orthorhombic Nb2 Sn1 Ta1 in #63 | r2SCAN | compression modulus 171 GPa
orthorhombic B4 Mo3 in #71, spin-orbit: if heavy | isotropic Eliashberg theory in r²SCAN | superconducting critical temperature Tc (isotropic Migdal–Eliashberg, r2SCAN, with any spin–orbit coupling correction) 12.2 K
trigonal Be2 Se3 Zn1 in #156, temperature: 300, grain: 20 | r²SCAN+rVV10 | lattice thermal conductivity along the most conductive direction at 300 K (BTE, r2SCAN) 28.70 W/m-K | direction-averaged phonon thermal conductivity of the isotopically pure crystal at 300 K from the Boltzmann transport equation with r2SCAN 28.19 W/m-K | four-phonon scattering rate of heat-carrying phonons normalized to their total rate at 300 K (Boltzmann equation, r2SCAN functional) 8.6 % | Λ50 at 300 K (phonon BTE, r2SCAN) 99.3 nm | κL along a at 300 K (BTE, r2SCAN) 28.70 W/m-K | lattice thermal cond. κ_latt ∥ b (T = 300 K, r2SCAN, Boltzmann eq.) 28.70 W/m-K
monoclinic Ir5 Li3 Ni1 Zn1 (20-1) surface in #8, treated as non-magnetic | PBEsol | E_surf 1.66 J/m2
Na2MgSn in P63/mmc | r2SCAN | formation energy from the elements -0.28 eV/atom
trigonal La4 O15 Ra1 Ti4 in #165 | r2SCAN | calculated Eg^dir 3.07 eV
tetragonal Al2 Au3 Cu1 Ga2 Te8 in #81 | r2SCAN | formation energy from the elements -0.33 eV/atom
orthorhombic Ca1 Li1 Sb1 in #62 | r2SCAN | magnetic moment per atom 0.00 μB/atom
tetragonal Co1 Cu1 Hf2 Sn2 in #112 | r2SCAN | volume per atom 19.0 A^3/atom
cubic Na1 O8 Pb1 Pd6 in #200 | r2SCAN | shear modulus of elasticity 52 GPa | E-modulus 140 GPa
orthorhombic N1 V3 (041) surface in #20 | r2SCAN | E_surf 3.07 J/m2
tetragonal strontium tungsten oxide in #141, temperature: 300 | r2SCAN | lattice thermal conductivity κL in the c direction at 300 K from the phonon BTE with the r2SCAN functional 3.57 W/m-K [observed: SrWO4 (I41/a): thermal conductivity 2.95 W/(m K) (along c, at 303 K, by the laser flash method, on a single crystal)]
orthorhombic Br1 O4 Y3 in #63 | r2SCAN | shear modulus of elasticity 59 GPa | E-modulus 151 GPa
tetragonal Li4 Nb1 O4 in #87 | r2SCAN | density 3.22 g/cm^3 | signed distance to the hull of all other phases (positive above) 106 meV/atom | cohesive energy per atom 4.99 eV/atom | DOS at the Fermi level 0.03 per eV per atom
orthorhombic Pb1 Ra1 Sr2 Te4 in #47 | r2SCAN | compression modulus 34 GPa
orthorhombic B2 Ir1 W2 in #71 | r²SCAN+rVV10 | magnetic moment per atom 0.00 μB/atom
R-Nb2O5 in C2/m, temperature: 300 | HSE06 | phonon thermal conductivity along c at 300 K from Boltzmann transport calculations with the HSE06 hybrid functional 10.65 W/m-K [observed: Nb2O5 (amorphous): thermal conductivity 1 W/(m K) (film, 298 K, before heating, picosecond thermoreflectance)]
LiCo2Si in Fm-3m, (111) surface, no spin | r2SCAN | E_surf 2.28 J/m2
triclinic As2 Co1 Fe2 P4 in #2 | r2SCAN | magnetic moment per atom 0.00 μB/atom
Cu3TaTe4 in P-43m, temperature: 900, bands: hse06, carriers: electrons, doping: 19 | strained cells' levels (r²SCAN, without spin-orbit coupling) | CBM deformation potential E_def 2.1 eV
perovskite CaNiH₃ | PBEsol | electrical resistivity of a square nanowire 8 nm wide at 300 K 5.6 μΩ cm
cubic Ac1 Sb1 in #225 | r2SCAN | volume per atom 39.4 A^3/atom
chalcopyrite BeSnP₂, temperature: 300 | r²SCAN+rVV10 | lattice thermal conductivity κL in the c direction at 300 K from the phonon BTE with the r2SCAN functional 32.59 W/m-K
TaAs4O8F in P4mm | HSE06 | εs 7.5